Computed values

AsTaBr8 (P2/m, no. 10) by DFT (LDA) (remark: doubtful) => hole mass (harmonic mean over directions) 0.952 m_e
ReNbS2Te2, two-dimensional (2D) nanosheet by DFT-PBEsol (remark: doubtful) => ionization potential 4.4 eV
SnGe7 (R3, no. 146), +1.2% biaxial strain parallel to (0001) by DFT-PBEsol => theoretical band gap 0.0 eV [experimental value: SnGe7 (alloy, Fd-3m): band gap = 0.46 eV (film, 295 K, photoluminescence peak)]
InScSe3 (P6_3/mmc, no. 194) by MACE-MPA-0 (machine-learned potential) (remark: without LO-TO splitting) => highest zone-center phonon frequency 287 cm⁻¹
Cs2TlBiF6 (Fm-3m, no. 225) by DFT-PBE => density 5.344 g/cm³, mean distance to the nearest neighbour 2.571 Å, lattice constant a 9.952 Å, mean distance from the F site to its 2 nearest neighbours 2.488 Å [experimental value: a = 9.727 Å (diffraction)]
RhCu (P-6m2) by DFT-PBEsol => formation energy 0.1 eV per atom
InAl2As2Sb (P3m1) by vdW-DF-cx (remark: doubtful: the gap is so narrow that the bands may be inverted) => mean electron effective mass 0.04 electron masses
Sn2PtSSe5, two-dimensional (2D) nanosheet, biaxial strain ε_∥ = +4.5% by DFT-PBEsol (remark: doubtful) => electron affinity 4.9 eV
ZrTi5N6 (C2/m, no. 12), +2% biaxial strain parallel to (001) by DFT-PBEsol => theoretical band gap 0.0 eV
Ti3B2Si (P6_3/mmc, no. 194) by DFT-PBE => formation energy -0.4 eV per atom
cobalt monoaluminide (R-3m, no. 166), -1% biaxial strain parallel to (0001) by MEAM (force field) => volume 13 Å³ per atom
GaAlB2N4 (Cm, no. 8), ε_biax = -3% in the (100) plane, all other strains zero by r2SCAN+D3(BJ) => mean electron effective mass 0.58 electron masses
Zr2TiSnTe8 (P2/m) by PBE+D3(BJ) => shortest distance from Te to its first shell of neighbours 2.743 Å, longest distance from Te to its first shell of neighbours 3.042 Å
Si2CGe (P-4m2) by revPBE => volume 15 Å³ per atom
B4 zinc(II) oxide, [1-100] axis strained uniaxially by +1% by PW91 => volume 12 Å³ per atom [experimental value: unstrained ZnO (P63mc): volume = 11.90 Å³/atom (293 K, diffraction)]
tantalum(V) oxide (Pmmn, no. 59) by DFT-PBEsol => mean electron effective mass 0.41 electron masses
cobalt dibromide, two-dimensional (2D) nanosheet by DFT-HSE06 => net magnetic moment 1.0 μB per atom
NbMoS2Se2 (P3m1, no. 156) by rev-vdW-DF2 => volume 20 Å³ per atom
lanthanum zirconium oxide (Fd-3m, no. 227), [110] axis strained uniaxially by -1% by DFT-PBEsol => volume 14 Å³ per atom [experimental value: unstrained La2Zr2O7 (Fd-3m): volume = 14.26 Å³/atom (diffraction)]
nickel monosilicide (P6_3/mmc, no. 194), initial structure: wurtzite by MACE-MPA-0 (machine-learned potential) => volume 15 Å³ per atom [experimental value: NiSi (Pnma): volume = 12.15 Å³/atom (diffraction)]
Cd2Mg2S3Se (Pmm2) by PBE+D3 => mean electron effective mass 0.19 electron masses
HfZrBi2Br2, sheet, +1% biaxial strain in its plane by DFT-PBE => mean distance to the nearest neighbour 2.852 Å, height between the outermost atoms 4.249 Å, shortest distance from Br to its first shell of neighbours 2.763 Å, longest distance from Br to its first shell of neighbours 2.766 Å
WMoS2Se2 (P-6m2, no. 187), -4.5% biaxial strain parallel to (0001) by DFT-PBE => theoretical smallest direct gap 1.244 eV [experimental value: WMoS2Se2 (alloy, P63/mmc): optical gap = 1.74 eV (nanostructure, UV-Vis absorbance)]
IrNi3Si4 (R3, no. 146) by MACE-MPA-0 (machine-learned potential) => bulk modulus 195 GPa